{"compound": "trigonal BaCd2O3", "space_group": "No. 164", "system": "cell parameters taken from SrCd2O3", "method": "HSE06", "calculated lowest direct band-gap energy E_dir [eV]": 2.431}
{"compound": "Te2P2S", "space_group": "R-3m", "method": "HSE06+D3", "calculated lowest direct band-gap energy E_dir [eV]": 1.093}
{"compound": "β-InSe", "method": "DD-r²SCANH", "calculated lowest direct band-gap energy E_dir [eV]": 1.646, "experiment": "band gap = 1.34 eV (as the energy of the lowest free exciton, at 17 K, by optical absorption, on a single crystal)"}
{"compound": "AgCuAl2S4", "space_group": "I-42m", "method": "HSE06", "calculated lowest direct band-gap energy E_dir [eV]": 2.640}
{"compound": "orthorhombic BaLaAgS3", "space_group": "No. 63", "system": "uniaxial [001] strain of +3%, laterally clamped", "method": "vdW-DF-C09", "calculated lowest direct band-gap energy E_dir [eV]": 2.062}
{"compound": "tetragonal MgHgTe2", "space_group": "No. 122", "method": "SCAN0", "calculated lowest direct band-gap energy E_dir [eV]": 2.226}
{"compound": "triclinic In2AlGaSe4", "space_group": "No. 1", "system": "ε_biax = +0.8% in the (001) plane", "method": "sX-LDA", "calculated lowest direct band-gap energy E_dir [eV]": 1.091}
{"compound": "rhombohedral β-CuCNS", "method": "DD-r²SCANH", "calculated lowest direct band-gap energy E_dir [eV]": 4.342, "experiment": "CuCNS (rhombohedral beta-CuCNS, R3m): smallest direct gap = 3.84 eV (film, UV-vis absorption)"}
{"compound": "Cu2InGaTe4", "space_group": "I-42m", "method": "r²SCAN0", "calculated lowest direct band-gap energy E_dir [eV]": 1.588, "experiment": "Cu2InGaTe4 (alloy, I-42d): band gap = 1.27 eV (film, optical absorption)"}
{"compound": "monoclinic BiSbSTe2", "space_group": "No. 8", "system": "uniaxial [010] strain of +2%, laterally clamped", "method": "RS-DDH", "calculated lowest direct band-gap energy E_dir [eV]": 0.580}
{"compound": "rhombohedral SrCaZrPbO6", "space_group": "No. 146", "method": "HSEsol+SOC", "calculated lowest direct band-gap energy E_dir [eV]": 4.069}
{"compound": "Cd2MgS2Te", "space_group": "Imm2", "method": "HSE06", "calculated lowest direct band-gap energy E_dir [eV]": 1.805, "hole effective mass (harmonic mean over directions) [m₀]": 0.594}
{"compound": "monoclinic Y2H2SeS3", "space_group": "No. 6", "method": "DD-r²SCANH", "calculated lowest direct band-gap energy E_dir [eV]": 3.957}
{"compound": "monoclinic MgMoSe4", "space_group": "No. 15", "system": "ε_biax = +3% in the (010) plane", "method": "r2SCAN", "calculated lowest direct band-gap energy E_dir [eV]": 0.405}
{"compound": "rhombohedral CsNbCl6", "space_group": "No. 148", "system": "4 GPa", "method": "DD-PBE0+SOC", "calculated lowest direct band-gap energy E_dir [eV]": 4.157}
{"compound": "tetragonal Cs2PbCl2At2", "space_group": "No. 139", "system": "1.5 GPa", "method": "PBEsol", "calculated lowest direct band-gap energy E_dir [eV]": 2.039}
{"compound": "Li3YSc2S3Te3", "space_group": "P31m", "system": "+0.8% biaxial strain in the (10-10) plane", "method": "vdW-DF3-opt2", "calculated lowest direct band-gap energy E_dir [eV]": 1.487}
{"compound": "rhombohedral K4HgSb2", "space_group": "No. 166", "method": "r²SCAN+rVV10", "calculated lowest direct band-gap energy E_dir [eV]": 1.192}
{"compound": "Ba4SbICl4", "space_group": "Cm", "method": "HSE06", "calculated lowest direct band-gap energy E_dir [eV]": 2.287}
{"compound": "wurtzite ZnS", "system": "shear strain of +2.25% between the [0001] and [1-100] directions", "method": "DD-RSH-CAM", "calculated lowest direct band-gap energy E_dir [eV]": 4.119, "experiment": "unstrained ZnS (2H, P63mc): band gap = 3.91 eV (2 K, gap at Gamma)"}
{"compound": "monoclinic In3AlSb2As2", "space_group": "No. 5", "method": "DD-r²SCANH+SOC", "calculated lowest direct band-gap energy E_dir [eV]": 0.693}
{"compound": "triclinic TeSe3O", "space_group": "No. 1", "system": "ε_biax = -2% in the (010) plane", "method": "HSE06", "calculated lowest direct band-gap energy E_dir [eV]": 2.307}
{"compound": "monoclinic SnHfSi2O8", "space_group": "No. 10", "system": "cell parameters taken from SnGeSi2O8", "method": "PBE0", "calculated lowest direct band-gap energy E_dir [eV]": 4.671}
{"compound": "rhombohedral Na2ScO6I", "space_group": "No. 148", "method": "MS2", "calculated lowest direct band-gap energy E_dir [eV]": 3.034}